Simulation summary

Task: estimate the r2SCAN result for Ga₂SrB₂N [I4/mmm] (5 GPa).
Answer: lowest optical-branch frequency at the BZ center (negative for an imaginary mode) 116.6 cm^-1

Task: estimate the SCAN result for Al₂NbHf₃ [P-3m1].
Answer: electronic density of states near the Fermi level (within about 0.2 eV) 0.839 states/eV per atom

Q: What does r2SCAN give for Co₃V₂ [I4/mmm]?
A: The E_form is -0.03 eV atom⁻¹.

Task: estimate the PBEsol+DMFT result for FeRe₃B₄ [Pm].
Answer: maximum long-time d-shell magnetic moment in the paramagnetic phase 1.252 Bohr magnetons, largest equal-time local magnetic moment of any d shell 2.079 Bohr magnetons and quasiparticle mass renormalisation 2.049

Q: What does rSCAN give for Sc₄HgAs₄Se [R3m] (remark: doubtful: it includes the strain energy of another functional's geometry)?
A: The E_form is -0.96 eV atom⁻¹.

Q: What does r2SCAN give for BiIrBa₂O₆ [P-1] (remark: doubtful)?
A: The total magnetic moment per atom is 0.20 μB per atom.

Q: What does r2SCAN give for In7P2As2Sb3 [R3m] (+2.4% uniaxial strain along [0001])?
A: The lattice parameter a is 4.391 Å, the lattice constant c is 77.68 Å, the D_calc is 5.302 g/cc, the average nearest-neighbor distance is 2.677 Å, the shortest P–neighbor distance in the first coordination shell is 2.588 Å and the longest center-to-vertex distance in the P coordination polyhedron is 2.657 Å.

Task: estimate the MACE-MPA-0 (machine-learned potential) result for OsSrNa₂O₆ [Fm-3m].
Answer: lowest optical-branch frequency at the BZ center (negative for an imaginary mode) -148.6 cm^-1

Task: estimate the HISS result for PtNb₂Ta₂ [Cm] (uniaxial [010] strain of +3.6%).
Answer: electronic density of states near the Fermi level (within about 0.2 eV) 0.571 states/eV per atom, ΔE vs. the undeformed cell 11.42 meV atom⁻¹ and uniaxial normal stress (compression negative) 6.027 GPa

Task: estimate the PBEsol result for KC [Immm].
Answer: volume per atom 25.3 Å^3/atom
Experiment gives KC (C2/m) a volume of 32.07 Å³/atom (diffraction).

Q: What does PBEsol give for MnNbRb₂F₆ [Fm-3m] (remark: without LO-TO splitting)?
A: The highest phonon wavenumber at q = 0 (without LO–TO splitting) is 452 cm^-1.

Q: What does PET-OMAD-S (machine-learned potential) give for PdY₃Ba [Pm-3m]?
A: The incompressibility is 44 GPa.

Task: estimate the r2SCAN result for AgAlSiTe2Se2 [C2] (remark: doubtful).
Answer: hole eff. mass (directional harmonic avg.) 1.006 mₑ

Q: What does optB86b-vdW give for NiIrMnTa [Pmmm]?
A: The electronic density of states near the Fermi level (within about 0.2 eV) is 0.821 states/eV per atom, the Fermi velocity averaged over the Fermi surface is 3.213 10⁵ m/s, the spin polarization near the Fermi level is -17.25 % and the maximum atom-resolved spin moment is 2.474 Bohr magnetons.

Q: What does AM05 give for CaAl3Zn [I4mm]?
A: The E_form is -0.23 eV atom⁻¹.

Q: What does r2SCAN give for GaB2N2P [I-4m2]?
A: The hole eff. mass (directional harmonic avg.) is 0.344 mₑ.